DFT results

Crystal  Symmetry  System  Method  Remark  Result  experiment
orthorhombic BaCl2  Pnma  (001) surface, 4.7 Å film  PBE0@PBE  -  ionization potential 9.16 eV  -
Li2VO2F (lithium vanadium oxyfluoride)  -  (100)-oriented film, thickness ≈ 9 Å, indices referred to the ordered cell, Ni substituted for the outermost V  PBEsol  -  mean distance to the nearest neighbour 1.816 Å; height between the outermost atoms 9.514 Å; distance from a replaced site to the nearest atom of the rest of the film 1.745 Å  -
SbTe2I  Pmma  V_I^0, 32-atom host supercell, chemical potentials taken from the elemental phases  PET-OMat-S (machine-learned potential)  -  defect formation energy 1.14 eV  -
SeS (selenium monosulfide)  P4/mmm  -  PBEsol  doubtful: the cell and its end members may not have kept one structure  energy of mixing from Se and S in the Pm-3m structure 9.528 meV/atom  -
SnGeSb4Te8  C2/m  -  rev-vdW-DF2  -  lattice constant a 27.51 Å; lattice constant b 4.330 Å; lattice constant c 7.516 Å; density 6.331 g/cm³; mean distance to the nearest neighbour 3.032 Å; β of the conventional cell 95.35 °  -
Cd6Te4SSe  Cm  -  PET-OMat-S (machine-learned potential)  -  bulk modulus 38 GPa  -
BiScSTe2  R3m  V_Bi^0 (site 1 of 2), calculated in a cell of 30 atoms  PBE+D3(BJ)  -  mean outward shift of the defect site's first shell of neighbours -0.496 Å; largest shift of a host atom 2.554 Å  -
rock-salt calcium selenide  Fm-3m  (110) surface plane, 10.5 Å thin film  LDA  -  electron affinity 2.93 eV  CaSe (Fm-3m): electron affinity = 2.32 eV (temperature dependence of conductivity and thermionic emission)
ZrRuP (zirconium ruthenium phosphide)  Pnma  (010) surface plane, 7.7 Å thin film  PBE  -  work function 4.13 eV  -
Al3PAs2  Imm2  V_P^0, calculated in a cell of 30 atoms  PBE  -  theoretical widest gap near the Fermi level 0.773 eV; theoretical gap between filled and empty levels 0.000 eV  -
Ag2CuAl2  Immm  (010) surface, 5.9 Å film  PBE  -  mean distance to the nearest neighbour 2.652 Å; distance between the film's outermost nuclei 4.027 Å; shortest distance between two atoms 2.596 Å  -
Sr4AlGa3Ge4  P-6m2  -  SevenNet-l3i5 (machine-learned potential)  -  volume 25.6 Å³ per atom  -
Mg3Zn2O5  -  (100) film, about 13 Å thick ({211} on the underlying cubic axes), with Sn for the outermost Zn  PBEsol  -  electron affinity 4.28 eV  -
In5P3As2  I-4m2  -  PBE  doubtful: it includes the strain energy of another functional's geometry  energy of formation -0.23 eV per atom  -
Pb4SSe3  P4/mmm  (110) surface plane, 6.0 Å thin film  PBEsol  -  theoretical band gap 1.23 eV  -
GaPN2O  Cm  (010) surface, 8.8 Å film  PBE0@PBE  -  theoretical band gap 5.09 eV  -
L10 PdPt  P4/mmm  (110) surface plane, 5.8 Å thin film  MACE-MPA-0 (machine-learned potential)  -  surface energy 1.81 J/m²  -
In2Ga2S3Se  P3m1  neutral S-on-Se antisite, under +1.5% of biaxial strain in the (0001) plane, 32-atom cell, from the pure elements  SevenNet-0+D3(BJ) (machine-learned potential)  -  defect formation energy -0.31 eV  -
Ga2AlB2P5  R3m  -  PBE  -  volume 17.1 Å³ per atom  -
cubic cadmium selenide  F-43m  (110) surface plane, 10.9 Å thin film  PBE  -  ionization potential 5.67 eV  CdSe (phase not stated): ionisation energy = 6.62 eV (single crystal, (110) face, 1x1 surface)
ZrTe2 (zirconium ditelluride)  P-3m1  -  PBE+D3(BJ)  -  volume 28.1 Å³ per atom  -
CrMo3C2N2  P-6m2  N_C^0, 32-atom host supercell, chemical potentials taken from the elemental phases  PBE  doubtful: it includes the strain energy of another functional's geometry  defect formation energy -0.89 eV  -
zinc-blende SiGe  F-43m  -  PBE0  -  theoretical band gap 1.80 eV  Si0.5Ge0.5 (alloy, amorphous): optical gap = 1.43 eV (film, hydrogenated a-Si,Ge:H, about 50 at.% Ge, magnetron sputtered, Tauc plot)
TiNbAlC  P-3m1  (10-10) surface plane, 8.0 Å thin film  PBE  -  density of states within about 0.2 eV of the Fermi level 0.635 states/eV per atom  -
Zn6S2Se3Te  Pm  Se_i^0, calculated in a cell of 24 atoms  LDA  -  theoretical widest gap near the Fermi level 0.818 eV; theoretical gap between filled and empty levels 0.818 eV  -
HfOS (hafnium oxysulfide)  P213  (001) surface plane, 11.3 Å thin film  LDA  -  ionization potential 5.15 eV  -
Fe2Ni  Cmme  (110) surface, 5.8 Å film  PBEsol  -  mean distance to the nearest neighbour 2.352 Å; shortest distance between two atoms 2.305 Å  -
Sc2Te3 (scandium(III) telluride)  R-3m  nanosheet, 1 ML  PBE+D3(BJ)  -  electron affinity 4.76 eV  -
In5GaTe5Se  -  nanosheet  PBEsol  -  energy of formation -0.28 eV per atom  -
CuO  P42/mmc  (101) surface, 7.6 Å film  PBEsol  -  work function 5.44 eV  CuO (C2/c): work function = 5.34 eV (photoelectric threshold of semiconductor, surface possibly not fully clean)
GeBi2Sb2Te7  P3m1  In_Sb (site 1 of 2), 1 out of 6  HSE06@PBE  -  theoretical widest gap near the Fermi level 0.513 eV; theoretical gap between filled and empty levels 0.513 eV  -
ullmannite-type PdSbS  P213  Pb_Sb, 1 out of 8  PBEsol  -  density of states within about 0.4 eV of the Fermi level 0.403 states/eV per atom  -